Calculated properties

Formula, Symmetry, Theory, Mean atomic volume [Å³/atom], measured
Cs₂SiTe₃, C2/m, r2SCAN meta-GGA, 46.1, -
Ca2(O2)Cl2, C2/m, optB86b-vdW, 19.3, -
KLiTe, P4/nmm, r2SCAN+rVV10, 29.5, volume 30.12 Å³/atom (diffraction)
Mg₂Ni₂Si, Immm, r2SCAN meta-GGA, 14.6, -
ordered Ga₀.₂₅Al₀.₇₅Sb, P4̄3m, r2SCAN+D4, 29.0, -
DyBi₃O₆, R3̄, r2SCAN meta-GGA, 17.3, -
Pt3Al, Pm-3m, GGA-PBE, 15.1, -
BiIO₆, P312, r2SCAN+rVV10, 15.4, -
Ag₂ZrCl₆, P3̄1m, r2SCAN+rVV10, 25.1, -
Th₂Ge₂Te, I4/mmm, r2SCAN+rVV10, 28.6, -
NaRaAl₄O₆N, P6₃mc, GGA-PBEsol, 12.6, -
CdGaI3, R-3, r2SCAN+rVV10, 36.5, -
AcAlN₂, P2₁/c, r2SCAN+rVV10, 15.5, -
TaTeF₂, Immm, HSE06+D3, 19.7, -
BaTeI, C2/m, rev-vdW-DF2, 39.3, -
CaPdPtSi2, I4mm, r2SCAN meta-GGA, 18.0, -
Pt₂In₃, P3̄m1, r2SCAN meta-GGA, 20.1, -
SrPt, P6₃/mmc, GGA-PBE, 28.2, -
ilmenite-type ZnSnO₃, R3̄, r2SCAN meta-GGA, 11.4, -
NaBrO₃, P2₁3, r2SCAN meta-GGA, 14.8, volume 15.09 Å³/atom (diffraction)
KTiO₂, R3̄m, GGA-PBE, 12.8, -
KGaI₂, Cmcm, r2SCAN+rVV10, 37.6, -
Tl₂CuScCl₆, R3, r2SCAN+rVV10, 25.2, -
RbI₃, Pnma, r2SCAN+rVV10, 42.8, -